Calculated properties

formula, symmetry, system, theory, remark, highest optical phonon frequency at Γ [1/cm], expt.
In2ScAlO4, P-3m1, -, revPBE, without LO-TO splitting, 601, -
wurtzite LiBr, P63mc, -, PET-OMat-S (machine-learned potential), without LO-TO splitting, 327, "LiBr (Fm-3m): highest zone-centre phonon 170 cm⁻¹ (film, far-infrared transmission)"
rock-salt GeS, Fm-3m, at 5 GPa, PBEsol, doubtful; without LO-TO splitting, 39, -
PbHgSe2, P3m1, -, PET-MAD-S 1.6+D3(BJ) (machine-learned potential), without LO-TO splitting, 172, -